DFT-PBEsol predicts that Ge7C [Cm] has a unit-cell parameter a of 12.64 Å, a cell length b of 3.815 Å, a c-axis length of 6.645 Å, a ρ of 5.474 g/cc, an average distance from each atom to its closest neighbor of 2.226 Å and a conventional-cell β of 99.96 °. DFT-PBEsol gives a gallium-on-lithium substitution in As1 Co1 Li1 [P4/nmm] (25% Ga-doped) a unit-cell parameter a of 3.790 Å, a c-axis length of 5.817 Å, an average distance from the dopant site to its 9 nearest neighbors of 2.652 Å and a relative change in volume per atom of 1.067 %. DFT-PBEsol gives zirconium at a substitutional site in La [I4/mmm] (substituted fraction x = 1/36) a unit-cell parameter a of 3.607 Å, a c-axis length of 5.114 Å, an average distance from the dopant site to its 12 nearest neighbors of 3.494 Å and a relative change in volume per atom of -1.426 %. DFT (r2SCAN) gives a phosphorus-on-arsenic substitution in ThCr2Si2-type BaRh2As2 [I4/mmm] (substituted fraction x = 1/10) a unit-cell parameter a of 4.043 Å, a c-axis length of 13.00 Å, an average distance from the dopant site to its 4 nearest neighbors of 2.318 Å and a relative change in volume per atom of -0.758 %. DFT-PBEsol predicts that Pd1 Ru3 [Pm-3m] has a unit-cell parameter a of 3.788 Å, a ρ of 12.51 g/cc, an average distance from each atom to its closest neighbor of 2.679 Å and a shortest nearest-neighbor distance of 2.679 Å. DFT (r2SCAN) predicts that an arsenic-on-silicon substitution (next to 4 Si) in C1 Ge2 Si5 [I-4] (substituted fraction x = 1/20) has a unit-cell parameter a of 5.255 Å, a c-axis length of 10.20 Å, an average distance from the dopant site to its 4 nearest neighbors of 2.391 Å and a relative change in volume per atom of 0.043 %. DFT-PBE predicts that Bi4 La1 Li6 Y1 [P2/m] has a unit-cell parameter a of 7.448 Å, a cell length b of 4.706 Å and a c-axis length of 8.121 Å. DFT-PBEsol predicts that O2 Si1 [Ima2] has a unit-cell parameter a of 9.824 Å and a c-axis length of 5.148 Å. DFT-PBE gives a phosphorus-on-carbon substitution (site 3 of 3) in C5 Ti8 [R-3m] (20% P-doped) a unit-cell parameter a of 6.224 Å, a c-axis length of 15.92 Å, an average distance from the dopant site to its 6 nearest neighbors of 2.369 Å and a relative change in volume per atom of 10.21 %. DFT (LDA) predicts that an oxygen-on-fluorine substitution in F1 K1 N2 W1 [Pmmm] (substituted fraction x = 1/6) has a unit-cell parameter a of 3.900 Å, a cell length b of 3.909 Å, a c-axis length of 4.159 Å, an average distance from the dopant site to its 2 nearest neighbors of 1.884 Å and a relative change in volume per atom of -0.263 %. As measured, P1 W1 (MnP type, Pnma) has a density of 12.06 g/cm³ (direct density measurement). DFT-PBEsol gives P1 W1 [P-6m2] a unit-cell parameter a of 3.214 Å, a c-axis length of 3.196 Å, a ρ of 12.48 g/cc, an average distance from each atom to its closest neighbor of 2.449 Å and a shortest nearest-neighbor distance of 2.449 Å. DFT-PBEsol predicts that ordered Si1.5Ge1.5N4 [Pm] has a unit-cell parameter a of 7.844 Å, a cell length b of 3.006 Å, a c-axis length of 7.872 Å and a conventional-cell β of 119.6 °. DFT-PBEsol gives ordered InP0.5Sb0.5 [P3m1] a unit-cell parameter a of 4.367 Å, a c-axis length of 7.218 Å, a ρ of 5.327 g/cc, an average distance from each atom to its closest neighbor of 2.621 Å and a mean nearest-neighbour (NN) distance of antimony for a coordination number of 4 of 2.771 Å. DFT-PBEsol gives Ag1 Al2 Li1 Pd4 [R-3m] a unit-cell parameter a of 4.267 Å and a c-axis length of 21.36 Å. DFT (r2SCAN) gives a cadmium-on-tin substitution in Ag1 Cu2 Sn1 [P-6m2] (substituted fraction x = 1/8) a unit-cell parameter a of 4.115 Å, a c-axis length of 4.844 Å, an average distance from the dopant site to its 6 nearest neighbors of 2.716 Å and a relative change in volume per atom of 0.022 %. DFT-PBEsol gives Te substituting for Sb in Ba2Cu2PSb [P-6m2] (1 in 4) a unit-cell parameter a of 4.343 Å, a c-axis length of 9.392 Å, an average distance from the dopant site to its 3 nearest neighbors of 2.544 Å and a relative change in volume per atom of -0.120 %. rev-vdW-DF2 gives an iron-on-tungsten substitution in Se3 Ta1 Te1 W1 [P3m1] (substituted fraction x = 1/4) a unit-cell parameter a of 3.435 Å, a c-axis length of 13.04 Å, an average distance from the dopant site to its 6 nearest neighbors of 2.563 Å and a relative change in volume per atom of -1.022 %. DFT (r2SCAN) gives arsenic at a substitutional site in Ge-I (6.25% As-doped) a unit-cell parameter a of 5.705 Å, an average distance from the dopant site to its 4 nearest neighbors of 2.526 Å and a relative change in volume per atom of 1.606 %. DFT (r2SCAN) predicts that Ge1 N8 Si3 Zn4 [P1] has a unit-cell parameter a of 5.066 Å, a cell length b of 5.289 Å and a c-axis length of 6.302 Å. DFT-PBE gives a fluorine-on-nitrogen substitution (next to 6 Zr) in N3 Nb1 Zr2 [P-3m1] (substituted fraction x = 1/12) a unit-cell parameter a of 3.232 Å, a c-axis length of 7.850 Å, an average distance from the dopant site to its 6 nearest neighbors of 2.459 Å and a relative change in volume per atom of 1.559 %. In the lab, Si1 V1 Zr1 (P4/nmm) shows a = 3.695, c = 7.212 Å (diffraction). DFT-PBE predicts that Si1 V1 Zr1 [P4/nmm] has a unit-cell parameter a of 3.690 Å and a c-axis length of 7.236 Å. PBE+D3(BJ) gives ordered FeS0.5Te0.5 [P21/m] (remark: doubtful) a unit-cell parameter a of 6.530 Å, a cell length b of 3.636 Å, a c-axis length of 7.117 Å, a ρ of 5.975 g/cc, an average distance from each atom to its closest neighbor of 2.261 Å and a conventional-cell β of 116.8 °. In the lab, Na3OCl (Pm-3m) shows a = 4.5 Å. DFT-PBEsol predicts that Na3OCl [Pm-3m] has a unit-cell parameter a of 4.482 Å. DFT-PBE predicts that Li substituting for Mg (10-fold site) in Mg3AsSb [Pm] (1 in 18) has a unit-cell parameter a of 4.316 Å, a cell length b of 4.668 Å, a c-axis length of 6.614 Å, an average distance from the dopant site to its 10 nearest neighbors of 3.015 Å and a relative change in volume per atom of -1.177 %.